With MS2, we obtain for CsCl-type CsBr (Pm-3m) a volume of 40.6 Å³ per atom. Calculations on wurtzite aluminium arsenide (10-10) (P6<sub>3</sub>mc) (3.5 Å slab) with LAK yield an electron affinity of 2.90 eV. Experiment gives AlAs (F-43m) an electron affinity of 3.5 eV (300 K). Calculations on SnSi<sub>3</sub>Ge<sub>2</sub>C<sub>2</sub> (Cm) with GFN1-xTB (tight binding) yield a volume of 17.0 Å³ per atom. Calculations on a neutral missing zirconium atom in Hf<sub>3</sub>ZrO<sub>8</sub> (P-42m) (48-atom host supercell, chemical potentials taken from the elemental phases) with revPBE (remark: doubtful: it includes the strain energy of another functional's geometry) yield a defect formation energy of 13.04 eV. Calculations on hafnium disulphide (I-42d) with PBE yield a lattice constant a of 6.102 Å, a lattice constant c of 10.48 Å, a density of 4.130 g/cm³, a mean distance to the nearest neighbour of 2.403 Å and a shortest distance between two atoms of 2.403 Å. As measured, HfS2 (P-3m1) has a density of 6.03 g/cm³. With PBEsol, we obtain for LaMnRuSi<sub>2</sub> (100) (I-4m2) (4.1 Å slab) a calculated band gap of 0.00 eV. With PBE, we obtain for CsLiTeO<sub>4</sub> (100) (I-4) (6.0 Å slab) an ionization potential of 5.79 eV. Calculations on Hg<sub>4</sub>ZnTe<sub>5</sub> (I-4m2) with PBE yield a lowest optical phonon at the zone centre (negative if imaginary) of 19.21 cm⁻¹. With PBE, we obtain for Hg<sub>2</sub>ZnTe<sub>3</sub> (010) (Imm2) (6.9 Å slab) an electron affinity of 4.11 eV. Calculations on L12 PdAu3 (Pm-3m) with PBE (remark: doubtful: it includes the strain energy of another functional's geometry) yield an energy of formation of -0.02 eV per atom. Experiment gives PdAu3 (alloy, Fm-3m) a formation enthalpy of -32 kJ/mol (298 K, direct reaction calorimetry). Calculations on a sheet of In2SeS (P63mc) (2 layers) with r2SCAN+D3(BJ) (remark: doubtful) yield an ionization potential of 6.30 eV. With r2SCAN+D3(BJ), we obtain for HfSn<sub>2</sub>SSe<sub>5</sub> (Cm) an energy of formation of -0.82 eV per atom. Calculations on Zr<sub>3</sub>CN<sub>2</sub> (10-10) (P-3m1) (11.3 Å slab) with PBEsol yield a surface energy of 2.95 J/m². Calculations on beta-cobalt metal (001) (5.2 Å slab) with WC yield a net moment of 1.78 μB per atom. Calculations on the (010) surface of Cd2SSe (Pmc21) (7.3 Å film) with PBEsol+D3(BJ) yield an electron affinity of 4.16 eV. Calculations on fluorine on the oxygen site (next to 2 Ti) in tetragonal lead titanium oxide (P4mm) (substitution level 1/18) with LDA (remark: doubtful) yield a net spin moment of the cell of 0.333 μB and a largest spin moment on one atom of 0.090 μB. With PBEsol, we obtain for CsRbCu<sub>2</sub>O<sub>4</sub> (Amm2) (remark: doubtful) a calculated smallest direct gap of 1.225 eV. Calculations on Cu substituting for Ni in NiCr2O4 (I41/amd) (1 in 4) with PBEsol yield a density of states within about 0.4 eV of the Fermi level of 0.494 states/eV per atom, a spin polarisation near the Fermi level of 97.76 %, a net spin moment of the cell of 17 μB and a largest spin moment on one atom of 2.632 μB. With LDA, we obtain for HfTaC<sub>2</sub> (P4/mmm) a density of states within about 0.2 eV of the Fermi level of 0.270 states/eV per atom and a mean Fermi velocity of 7.920 10⁵ m/s. Calculations on cadmium on the indium site in InGa<sub>3</sub>Te<sub>4</sub> (P3m1) (substitution level 1/4) with LDA (remark: doubtful) yield a density of states within about 0.4 eV of the Fermi level of 0.123 states/eV per atom. With PBE, we obtain for MgZn4O5 (R3m) an energy of formation of -1.65 eV per atom. With PBE+D3(BJ), we obtain for a free-standing 2D crystal of HfSeS (Cm) (2-layer slab) a calculated band gap of 0.72 eV. Calculations on a free-standing 2D crystal of 3R-Nb<sub>2</sub>CS<sub>2</sub> (2-layer slab) with PBE+D3(BJ) yield a work function of 5.55 eV. Calculations on a neutral Hf vacancy in Hf3GeO8 (P-43m) (24-atom cell) with PBE yield a mean outward shift of the defect site's first shell of neighbours of 0.149 Å and a largest shift of a host atom of 0.215 Å. With PBE, we obtain for C54 titanium digermanide (100) (Fddd) (6.2 Å slab) a density of states within about 0.2 eV of the Fermi level of 0.839 states/eV per atom. Calculations on indium on the silicon site in Mo<sub>5</sub>B<sub>2</sub>Si (Fmmm) (substitution level 1/4) with PBEsol yield a lattice constant a of 8.559 Å, a lattice constant b of 8.557 Å, a lattice constant c of 11.09 Å, a mean distance from the doped site to its 10 nearest neighbours of 2.699 Å and a change in volume per atom of 2.230 %. With PBEsol, we obtain for alpha-PbO2-type stannic oxide (001) (7.9 Å slab) an ionization potential of 7.28 eV. When SnO2 (P42/mnm) is measured, the ionisation energy is 7.9 eV. With vdW-DF-cx, we obtain for gold on the platinum site in PtPdSi (I-4m2) (substitution level 1/8) a density of states within about 0.4 eV of the Fermi level of 0.422 states/eV per atom. Calculations on a neutral sulfur antisite on the selenium site (site 1 of 2) in a sheet of Hf<sub>3</sub>S<sub>4</sub>Se<sub>2</sub> (simulation box of 27 atoms) with HSE06 yield a calculated widest gap near the Fermi level of 1.834 eV and a calculated gap between filled and empty levels of 1.834 eV. With PET-MAD-S 1.6 (machine-learned potential), we obtain for Ga6AsP4N (P1) a shear modulus (Hill average) of 54.03 GPa, a Young's modulus (Hill average) of 134.3 GPa, a highest zone-centre vibration of the computed cell of 495.3 cm⁻¹ and an energy of mixing from Ga3P2N and Ga3AsP2 in the Cc structure of 35.42 meV/atom. Calculations on HfZrC<sub>2</sub> (10-10) (R-3m) (4.8 Å slab) with PBE yield a mean distance to the nearest neighbour of 2.159 Å, a distance between the film's outermost nuclei of 3.494 Å and a shortest distance between two atoms of 2.138 Å. With PBE, we obtain for a neutral missing silicon atom (site 1 of 2) in GeSi<sub>3</sub>O<sub>8</sub> (C2/m) (36-atom host supercell, chemical potentials taken from the elemental phases) (remark: doubtful: it includes the strain energy of another functional's geometry) a defect formation energy of 13.79 eV.